Simulation summary

hexagonal diamond Si (P6₃/mmc, hexagonal) (ε_[11̄00] = -1%, uniaxial) was studied in GW (G0W0 from PBE), where its calculated energy band gap equals 0.79 eV. When unstrained Si (4H, P63/mmc) is measured, the optical gap is 1.2 eV (single crystal).

Within GLLB-SC, Sb₂Se₂Te (R3̄m, rhombohedral) ((0001) biaxial strain, ε = +2%) is found to have a calculated energy band gap of 0.45 eV.

ordered Ta₀.₅Nb₀.₅N (P6̄m2, hexagonal) was studied in PBE+rVV10L, where its calculated energy band gap equals 0.00 eV.

Ge₂SbGaTe₅ (P3m1, trigonal) ((0001) plane strained biaxially by -4.5%, remaining dimensions unchanged) was studied in GGA-PBE, where its calculated energy band gap equals 0.00 eV.

Within LDA, B1 AgCl (same cell size and shape as NaCl) is found to have a calculated energy band gap of 0.84 eV. In the lab, unstrained AgCl (Fm-3m) shows a band gap of 3.25 eV (0 K, indirect).

Within GGA-PBE, Ba₂BiTaO₆ (Pmm2, orthorhombic) (ε_[001] = +1%, uniaxial) is found to have a calculated energy band gap of 2.11 eV. In the lab, Ba2BiTaO6 (R-3) shows a band gap of 3.2 eV (film, 40 nm, optical absorption).

WMoSe2Te2 (P21/m) (+1.6% biaxial strain in the (001) plane) was studied in GGA-PBE, where its calculated energy band gap equals 0.00 eV.

Pd₂Ni₆GeSi₃ (Pm, monoclinic) was studied in AM05, where its calculated energy band gap equals 0.00 eV.

Within GW (G0W0 from PBE), Ga₂AlPAs₂ (Imm2, orthorhombic) is found to have a calculated energy band gap of 1.94 eV.

Within HSE06@PBE, AsTaO₄ (Cmmm, orthorhombic) (relaxed from Cmmm) is found to have a calculated energy band gap of 2.12 eV.

B-Nb₂O₅ (C2/c, monoclinic) was studied in LDA, where its calculated energy band gap equals 2.50 eV. Measurements on Nb2O5 (Pbam) find a band gap of 3.35 eV (powder, diffuse reflectance).

Cs₂AlGaS₄ (C2, monoclinic) ((001) biaxial strain, ε = -2.4%) was studied in HSE06@PBE, where its calculated energy band gap equals 4.39 eV.